First-principles data

## NaBi, film, in (110) orientation,, ~12 Å slab cut parallel to the {100} planes of the cubic parent structure
PW91 results
computed band gap: 0.00 eV

## 3R-MoSSe (R3m), atomically thin sheet, 2-layer stack
HSEsol results
computed band gap: 1.44 eV
lab value: MoSSe (Janus 1H monolayer, P3m1): optical gap = 1.75 eV (monolayer, 77 K, photoluminescence)

## quartz (silicon(IV) oxide) (P3₂21), (0001) surface, 5.5 Å thin film
vdW-DF results
computed band gap: 3.40 eV
lab value: bulk SiO2 (quartz, P3121): band gap = 9.0 eV (approximate)

## V2MoWO8 (P1)
WC results
computed band gap: 0.00 eV

## calcite-type cadmium(II) carbonate
HSE06@PBE results
computed band gap: 4.66 eV

## ordered Si₀.₅Ge₀.₅ (C2/c), (110) surface, 9.9 Å layer with hydrogen surface passivation
HSE06@PBE results
computed band gap: 1.95 eV
lab value: Si0.5Ge0.5 (alloy, amorphous): optical gap = 1.43 eV (film, hydrogenated a-Si,Ge:H, about 50 at.% Ge, magnetron sputtered, Tauc plot)

## PbGe₃STe₃ (Pm)
LDA results
computed band gap: 0.34 eV

## ordered Na₀.₅Li₀.₅Ta₀.₅Nb₀.₅O₃ (Cm)
r2SCAN results
computed band gap: 4.07 eV